Computed values

Q: What does rev-vdW-DF2 give for LaF$_{2}$I (space group R-3m) ((0001) in-plane biaxial strain of -3%) (remark: doubtful: two programs disagree under rev-vdW-DF2)?
A: The computed electronic band gap is 3.10 eV.

Task: estimate the HSE06 result for Be2SnGePAs3 (space group P1) (at 0.5 GPa).
Answer: computed electronic band gap 1.34 eV

Task: estimate the HSE06 result for Zn$_{2}$Rh$_{4}$TiMg (space group P4/mmm) ([100], [001] shear strain component = +2.4%).
Answer: computed electronic band gap 0.00 eV

Task: estimate the LDA result for GaNiU (space group P-62m).
Answer: computed electronic band gap 0.00 eV
As measured, GaNiU (P-62m) has a band gap of 0 eV (a metal, no gap).

Q: What does DD-RSH-CAM give for CaAsP (space group Pna21)?
A: The computed electronic band gap is 1.85 eV.

Q: What does AM05 give for Co3Ge2S2 (space group R-3m) (+4.5% shear strain between [0001] and [1-100])?
A: The computed electronic band gap is 0.00 eV.

Q: What does BEEF-vdW give for TaPt5 (space group P-62m)?
A: The computed electronic band gap is 0.00 eV.

Task: estimate the SCAN result for ε-NbN (at a pressure of 6 GPa).
Answer: computed electronic band gap 0.00 eV
As measured, NbN (Fm-3m) at ambient pressure has a band gap of 0 eV (a metal, no gap).

Q: What does PBEsol give for SnIn$_{2}$Pt$_{4}$Ca (space group R-3m)?
A: The computed electronic band gap is 0.00 eV.

Q: What does r²SCAN give for CoMn$_{4}$Hf$_{5}$ (space group P4/mmm) (constrained to the Hf$_{5}$Ru$_{4}$Co lattice)?
A: The computed electronic band gap is 0.00 eV.

Q: What does M05-2X give for CsLiCdSe2 (space group P2/m)?
A: The computed electronic band gap is 5.25 eV.

Q: What does mBEEF give for In$_{2}$MgSe$_{4}$ (space group P-42m)?
A: The computed electronic band gap is 1.83 eV.

Task: estimate the HISS result for CuY$_{3}$Se$_{6}$ (space group P-1) (+2% uniaxial deformation along [001]) (remark: doubtful).
Answer: computed electronic band gap 0.38 eV

Q: What does HSE06 give for RuTiP$_{2}$O$_{8}$ (space group Amm2)?
A: The computed electronic band gap is 0.00 eV.

Q: What does HSE06 give for Ag$_{2}$O$_{3}$ (space group Fdd2) ([010], [001] shear strain component = +2.25%)?
A: The computed electronic band gap is 1.90 eV.

Q: What does PBEsol+DMFT give for Nb$_{2}$S$_{2}$SeTe (space group Pm) (constrained to the Ti$_{2}$S$_{2}$SeTe lattice)?
A: The computed electronic band gap is 0.00 eV.

Q: What does HSE06 give for WOBr$_{4}$ (space group I4) ((001) in-plane biaxial strain of -1.5%)?
A: The computed electronic band gap is 1.75 eV.

Task: estimate the BEEF-vdW result for C20F18N4 (space group P-1).
Answer: computed electronic band gap 1.96 eV

Q: What does HSE06 give for KCO2H (space group Cmcm) (+2% biaxial strain in the (100) plane, other dimensions held)?
A: The computed electronic band gap is 6.22 eV.

Q: What does HSE06 give for Nb2BiN6 (space group C2/m)?
A: The computed electronic band gap is 0.00 eV.

Q: What does r²SCAN0 give for FeTeCl7 (space group P1) (at 4 GPa)?
A: The computed electronic band gap is 3.78 eV.

Q: What does HSE03 give for HfSe (space group P63/mmc)?
A: The computed electronic band gap is 0.00 eV.

Task: estimate the rev-vdW-DF2 result for ZrPt$_{3}$TeSe$_{7}$ (space group P3m1) (+3% [11-20] uniaxial strain, lateral dimensions fixed).
Answer: computed electronic band gap 0.00 eV

Task: estimate the HSE06 result for Cs2CdSe2 (space group Ibam).
Answer: computed electronic band gap 2.86 eV